{"compound": "orthorhombic gallium sesquiselenide", "system": "Vac_Ga×, 45-atom simulation cell", "experimental value": "undoped Ga2Se3 (phase not stated): band gap = 2.0 eV", "method": "r2SCAN+D3(BJ)-ATM", "remark": "doubtful: the moment doesn't fit the electron count, so bands are partly filled on this k-mesh", "theoretical widest gap near the Fermi level [eV]": 0.919, "theoretical gap between filled and empty levels [eV]": 0.000}
{"compound": "distrontium stannate", "space_group": "#138", "experimental value": "Sr2SnO4 (Cmce): optical gap = 4.6 eV (roughly, at an unstated temperature, by optical absorption)", "method": "HSE06 hybrid DFT", "theoretical widest gap near the Fermi level [eV]": 4.575, "theoretical gap between filled and empty levels [eV]": 4.575}